First-principles data

crystal & space group & system & method & remark & total magnetic moment per atom [Bohr magnetons per atom] & experimental value \\
\hline
K2FeGeTe4 & I-42m & +0.5% uniaxial strain along [001] & r2SCAN meta-GGA & - & 0.50 & - \\
MnAgZnIn & P4mm & - & GGA-PBEsol & doubtful: it relaxed to a cell whose proportions differ from the given one's by over 8% & 0.73 & - \\
CrPb2 & I4/mmm & - & r²SCAN+SOC & not the ground state & 1.37 & - \\
antiperovskite Mn4N & - & - & HSE06 hybrid DFT & - & 3.09 & saturation moment per atom = 0.228 μB (powder, 77 K, Faraday balance) \\
V2MoZn & P4/nmm & - & r²SCAN+D3(BJ) & - & 0.26 & - \\
Ba2SrMn2O8 & R-3m & +1.5% biaxial strain in the (0001) plane & GGA-PBEsol & - & 0.31 & - \\
Co5PtNi2 & I4/mmm & - & DFT-LDA & - & 1.25 & - \\
ilmenite-type NaMnCl3 & - & - & r2SCAN meta-GGA & - & 1.00 & - \\
VClBr3 & Pmn21 & - & LDA+U & - & 0.20 & - \\
NaRuO3 & P21/m & - & r2SCAN meta-GGA & - & 0.20 & - \\
full-Heusler MnCo2Al & - & +2.4% biaxial strain in the (111) plane, other dimensions held & r2SCAN meta-GGA & - & 1.07 & unstrained MnCo2Al (Fm-3m): saturation moment per atom = 1.01 μB (bulk) \\
NbMnGa & I4mm & - & LDA (VWN) & doubtful & 0.00 & - \\
CaZnVO4 & Imma & - & GGA-PBEsol & - & 0.14 & - \\
CoNi & Pm-3m & - & HSE06 hybrid DFT & - & 1.39 & CoNi (alloy, Fm-3m): saturation moment per atom = 1.235 μB (magnetic induction) \\
Ca3MnCuO5 & Imm2 & - & AM05 & - & 0.38 & - \\
LaAuCo2 & R3m & - & GGA-PBEsol & - & 0.62 & - \\
NiO & R-3m & -0.75% uniaxial strain along [11-20] & GGA-PBEsol & - & 0.00 & - \\
NiPd3Co4 & C222 & - & optPBE-vdW & - & 1.11 & - \\
Ca4CdCuO6 & C2/m & - & HSE06 hybrid DFT & - & 0.08 & - \\
ZrTiClF5 & I4mm & - & SOGGA & not the ground state & 0.25 & - \\
FeCd2 & Cmcm & on the lattice of FeZn2 & r2SCAN meta-GGA & - & 0.80 & - \\
D019 Ni3In & - & - & AM05 & - & 0.11 & - \\
Cr6AlSi & P4/mmm & - & r²SCAN+rVV10 & doubtful & 0.62 & - \\
MoN2F4 & P-1 & -0.8% uniaxial strain along [100] & r²SCAN+rVV10 & - & 0.29 & - \\
Sr2ScRuO6 & Fm-3m & - & GGA-PBEsol & not the ground state & 0.24 & - \\
V4Se4Br3Cl & Cm & - & r²SCAN+D3(BJ) & - & 0.67 & - \\
BiFeO3 & Pm & - & TM & not the ground state & 1.00 & BiFeO3 (perovskite): saturation moment per atom = 0.01 μB (in a saturating field, 5 K, weak ferromagnetism of canted antiferromagnet, epitaxial film, SQUID magnetometry) \\
Gd3GaC & Pm-3m & - & PBEsol+U & - & 4.26 & - \\
FePdPt2 & P4/mmm & +1.5% uniaxial strain along [110] & LDA+SOC & - & 1.01 & - \\
Zr2CrN & R-3m & - & r²SCAN+rVV10 & - & 1.00 & - \\
B2 MnPd & Pm-3m & - & DFT-LDA & not the ground state & 2.12 & - \\
CsReCl6 & R-3 & - & r²SCAN+D3(BJ)-ATM & - & 0.25 & - \\